First-principles data

formula & symmetry & system & functional & remark & result & lab value \\
\hline
tetragonal CdCoAuTa & I$\bar{4}$m2, #119 & - & r2SCAN meta-GGA & - & spectral reflectance at 589 nm 51.11 %; index of refraction at 589 nm 3.502; extinction coefficient k at 589 nm 2.895; index of refraction at 193 nm 1.847; extinction coefficient k at 193 nm 1.958 & - \\
orthorhombic Sn$_{6}$TeSe & Pmm2, #25 & superlattice with a 2 + 2 repeat & GGA-PBEsol & - & cell volume per atom 27.8 Å3/atom & - \\
zinc-blende BP & F-43m & - & MACE-MPA-0 (machine-learned potential) & - & cell volume per atom 11.6 Å3/atom & volume = 11.77 Å³/atom (diffraction) \\
orthorhombic AuPd$_{3}$NiFe & Pmma, #51 & superlattice with a 2 + 2 repeat & PET-OMat-S (machine-learned potential) & - & cell volume per atom 14.6 Å3/atom & - \\
hexagonal Rh$_{3}$PuB$_{2}$ & P6/mmm, #191 & - & GGA-PBEsol & - & unit cell dimension a 5.548 Å; length of lattice vector c 2.896 Å; D$_{calc}$ 12.36 g/cm^3; average nearest-neighbor distance ⟨d$_{NN}$⟩ 2.282 Å; mean interatomic distance between rhodium and its 4 nearest neighbouring atoms 2.159 Å & - \\
Rb2MnBr2Cl2 & I4/mmm & 1 + 1 superlattice & MGGAC & not the ground state & magnetic moment per atom 0.71 μB/atom & - \\
tetragonal AuAgTa$_{6}$ & P4/mmm, #123 & superlattice with a 1 + 1 repeat & HSE06 hybrid DFT & - & theoretical band-gap energy 0.00 eV & - \\
rhombohedral ZnNi$_{2}$IrSc$_{4}$ & R$\bar{3}$m, #166 & - & r2SCAN meta-GGA & - & unit cell dimension a 4.541 Å; length of lattice vector c 22.38 Å; D$_{calc}$ 6.914 g/cm^3; average nearest-neighbor distance ⟨d$_{NN}$⟩ 2.750 Å; mean interatomic distance between scandium and its 14 nearest neighbouring atoms 2.972 Å & - \\
rhombohedral GaInSe$_{3}$ & R3m, #160 & - & r²SCAN+D3(BJ) & - & hole eff. mass (directional harmonic avg.) 0.701 mₑ & - \\
orthorhombic SrBaCs$_{2}$Sb$_{2}$ & Pccm, #49 & superlattice with a 1 + 1 repeat & HSE06 hybrid DFT & - & mean interatomic distance between barium and its 4 nearest neighbouring atoms 3.472 Å & - \\
orthorhombic Al$_{3}$CuRh$_{2}$Pt$_{2}$ & Pmm2, #25 & superlattice with a 2 + 2 repeat & GGA-PBEsol & - & electronic DOS in a window of about ±0.4 eV centered on the Fermi energy 0.297 states/eV per atom & - \\
NaLaNiCuAs2 & P3m1 & 1 + 1 superlattice & GGA-PBEsol & - & cell volume per atom 19.8 Å3/atom & - \\
Sc4Hf2TlIn & P4/mmm & 1 + 1 superlattice & GGA-PBEsol & - & elastic stiffness c33 98.70 GPa; elastic stiffness c44 77.32 GPa; Poisson's ratio ν$_{H}$ in the Hill approximation 0.261; longitudinal sound speed in the polycrystalline material 4.185 km s⁻¹; polycrystalline shear wave velocity 2.380 km s⁻¹; Debye temperature (elastic) 280.6 K & - \\
USbTe & P4/nmm & - & GGA-PBEsol & - & unit cell dimension a 4.247 Å; length of lattice vector c 8.825 Å; D$_{calc}$ 10.17 g/cm^3; average nearest-neighbor distance ⟨d$_{NN}$⟩ 3.074 Å; mean interatomic distance between antimony and its 8 nearest neighbouring atoms 3.110 Å & a = 4.319, c = 9.057 Å (diffraction) \\
epsilon-Ag3Sn & Pmmn & - & AM05 & - & electronic DOS in a window of about ±0.4 eV centered on the Fermi energy 0.271 states/eV per atom & - \\
tetragonal Zn$_{2}$PdY$_{3}$ & P4/mmm, #123 & - & v2-sregTM & - & electronic DOS in a window of about ±0.4 eV centered on the Fermi energy 0.694 states/eV per atom & - \\